SCAN run on Ti3Bi (space group No. 194) finished: DOS near EF (about ±0.4 eV) = 1.282 states/eV per atom
MACE-MPA-0 (machine-learned potential) run on AgCu3Al4 (space group Cmmm) (remark: without LO-TO splitting) finished: top zone-centre optical mode = 279 cm⁻¹
MACE-MPA-0 (machine-learned potential) run on Sn3GeSi10 (space group R3m) finished: isotropic shear modulus μ (Hill approximation) = 32.86 GPa, Young's modulus (Voigt–Reuss–Hill average) = 85.92 GPa, C11 = 117.2 GPa, C12 = 47.75 GPa, C13 = 49.20 GPa, C33 = 145.5 GPa
DFT-r2SCAN run on TaTi3 (space group No. 139) finished: density = 7.680 g cm⁻³, mean nearest-neighbor separation = 2.887 Å, unit-cell parameter a = 4.083 Å, c-axis lattice parameter = 8.417 Å, mean distance d_avg of the 12 nearest atoms from the Ti site = 2.917 Å
DFT-r2SCAN run on NbV3Ni8 (space group Immm), +0.5% biaxial strain in the (001) plane finished: lowest Γ-point phonon frequency excluding acoustic modes (imaginary reported as negative) = -70.05 cm⁻¹
DFT-r2SCAN run on B4PAsSb2 (space group No. 121) finished: formation energy from the elements = 0.11 eV atom⁻¹
SevenNet-0 (machine-learned potential) run on NbV2CN2 (space group No. 38) finished: formation energy from the elements = -0.73 eV atom⁻¹
PET-OMat-S+D3(BJ) (machine-learned potential) run on SrThBr6 (space group No. 148), biaxially strained by -2% in the (0001) plane finished: mean atomic volume = 35.6 Å³/atom
DFT (LDA) run on LaCo2B2 (space group No. 139), under 6 GPa pressure finished: mean atomic volume = 12.1 Å³/atom
r²SCAN+SOC run on RuAu (space group No. 164) finished: mean atomic volume = 15.6 Å³/atom
DFT-HSE06 run on Ti2CuGe (space group No. 123), biaxially strained by +1% in the (001) plane (remark: without LO-TO splitting) finished: top zone-centre optical mode = 328 cm⁻¹
vdW-DF2 run on ScAl3N4 (space group No. 6) finished: mean atomic volume = 11.9 Å³/atom
revTPSS run on Ta2Mo2Se5Te3 (space group No. 156) finished: net magnetization = 0.00 μ_B/atom
DFT-r2SCAN run on ZrMn2As2 (space group No. 139) finished: net magnetization = 1.31 μ_B/atom
CAM-B3LYP run on Al2B4N3P3 (space group No. 21) finished: theoretical energy gap = 3.95 eV
PET-OMAD-S (machine-learned potential) run on Zn4SSe2Te (space group No. 121) finished: formation energy from the elements = -0.63 eV atom⁻¹
DFT-PBEsol run on CsNaSeF6 (space group No. 149) finished: hole effective mass (harmonic mean over directions) = 4.885 m0, isotropic shear modulus μ (Hill approximation) = 7.63 GPa, Young's modulus (Voigt–Reuss–Hill average) = 20.31 GPa, C11 = 32.78 GPa, C12 = 18.68 GPa
DFT-r2SCAN run on Tl2H2I3Br (space group Fmm2), -1% biaxial strain in the (001) plane (remark: without LO-TO splitting) finished: top zone-centre optical mode = 1240 cm⁻¹
DFT-PBEsol run on MnGeF6 (space group No. 2) finished: B0 = 19 GPa
PET-MAD-S 1.6 (machine-learned potential) run on SnGe3Si6 (space group No. 119), ε_[110] = -3%, uniaxial finished: mean atomic volume = 22.0 Å³/atom
DFT-HSE06 run on Be2HgZnS4 (space group No. 8) finished: formation energy from the elements = -0.79 eV atom⁻¹
DFT (LDA) run on ZrTiN2O (space group No. 12) finished: theoretical minimum vertical band gap = 0.845 eV
DFT-PBEsol run on CsLaTi2O6 (space group C2/m) finished: isotropic shear modulus μ (Hill approximation) = 39.84 GPa, Young's modulus (Voigt–Reuss–Hill average) = 105.2 GPa, Poisson's ratio (Hill) = 0.321, longitudinal wave velocity of the polycrystalline aggregate = 5.804 km/s, polycrystalline transverse sound velocity = 2.982 km/s
DFT-r2SCAN run on CsRbK2ZnAs2 (space group No. 160) finished: formation energy from the elements = -0.58 eV atom⁻¹
DFT-PBEsol run on Fr4SeS5 (space group No. 8) finished: hole effective mass (harmonic mean over directions) = 2.873 m0, isotropic shear modulus μ (Hill approximation) = 6.71 GPa, Young's modulus (Voigt–Reuss–Hill average) = 17.13 GPa, largest normal-mode wavenumber at the simulation cell's Brillouin-zone center = 453.8 cm⁻¹, mixing energy relative to Fr2Se3 and Fr2S3 in the Cmc21 structure = 0.340 meV/atom, Poisson's ratio (Hill) = 0.276
LC-ωPBE run on Ga3Al2P4N (space group R3m) finished: theoretical energy gap = 5.03 eV
DFT-PBEsol run on CsGaPH (space group No. 156) finished: mean atomic volume = 22.2 Å³/atom
r²SCAN+rVV10 run on Sn6SiS6O2 (space group Imm2) finished: average S nearest-neighbor distance = 2.384 Å
DFT (LDA) run on Sn5S2Se3 (space group I4/mmm) finished: formation energy from the elements = -0.48 eV atom⁻¹
sX-LDA run on γ-trisilicon tetranitride finished: mean atomic volume = 7.9 Å³/atom; vs experimental value: Si3N4 (P63/m): volume = 10.39 Å³/atom (150 K, diffraction)
DFT-r2SCAN run on 3C-SiC (space group F-43m) finished: direction-averaged lattice contribution to the thermal conductivity at 300 K = 486.7 W/m·K, average κL at 300 K (isotopically pure) = 567.2 W/m·K; vs experimental value: thermal conductivity = 4.9 W/(cm K) (β)
r²SCAN+SOC run on In3Al2PSb4 (space group No. 160), biaxially strained by +1% in the (0001) plane finished: E_strain = 2.073 meV/atom, half-trace of the in-plane stress tensor (compression negative) = 1.059 GPa